Calculations on Rb2AgAmBr6 in C2/m with HSE06 yield a computed least direct gap of 1.92 eV.
Calculations on LiTaTeO₆ in R3, #146 with r2SCAN yield a computed least direct gap of 3.55 eV and a computed band gap with spin-orbit coupling of 3.24 eV.
With HSE06, we obtain for Tl₂O₂BrCl in Pmm2, #25 a computed least direct gap of 1.78 eV, a computed band gap with spin-orbit coupling of 1.67 eV and a computed least direct gap with spin-orbit coupling of 1.73 eV.
Calculations on KZnInF₆ in P3̄1c, #163 with HSE06 yield a computed least direct gap of 6.80 eV and a computed band gap with spin-orbit coupling of 6.76 eV.
With HSE06, we obtain for Rb₂Tl₃GaBr₆ in C2/m, #12 a computed least direct gap of 3.29 eV, a computed band gap with spin-orbit coupling of 3.12 eV and a computed least direct gap with spin-orbit coupling of 3.14 eV.
With HSE06, we obtain for CsCdAmTe₃ in Cmcm, #63 a computed least direct gap of 0.83 eV.
Calculations on MgMoF₆ in C2/m, #12 with r2SCAN+U+rVV10 yield a computed least direct gap of 1.92 eV.
With r2SCAN+U+rVV10, we obtain for Rb6MnI8 in R-3 a computed least direct gap of 3.69 eV and a computed band gap with spin-orbit coupling of 3.40 eV.
Calculations on Ca2GaIrO6 in C2/m with HSE06 yield a computed least direct gap of 1.43 eV.
Calculations on CuZn4(TeO3)4Cl2 in P-1 with r2SCAN yield a computed least direct gap of 1.86 eV and a computed band gap with spin-orbit coupling of 1.81 eV.
With HSE06, we obtain for Ba2FeCl6 in P21/c a computed least direct gap of 3.98 eV.
With r2SCAN, we obtain for SrCePuN₃ in P2₁/m, #11 a computed least direct gap of 0.15 eV and a computed band gap with spin-orbit coupling of 0.15 eV.
With HSE06, we obtain for Cs3ScNp2Te6 in C2/m a computed least direct gap of 1.77 eV.
With HSE06, we obtain for BiNbO4 in Pnna a computed least direct gap of 4.46 eV, a computed band gap with spin-orbit coupling of 4.10 eV and a computed least direct gap with spin-orbit coupling of 4.23 eV. When it is measured, the optical gap is 3.08 eV (at an unstated temperature, by diffuse reflectance, on a polycrystal). When BiNbO4 (P-1) is measured, the optical gap is 3.36 eV (at an unstated temperature, by diffuse reflectance, on a polycrystal).
With r2SCAN+rVV10, we obtain for SrAgSb in P2₁/m, #11 a computed least direct gap of 0.24 eV and a computed band gap with spin-orbit coupling of 0.12 eV.
Calculations on SrBi₂PtO₆ in R3, #146 with HSE06 yield a computed least direct gap of 2.62 eV, a computed band gap with spin-orbit coupling of 2.31 eV and a computed least direct gap with spin-orbit coupling of 2.38 eV.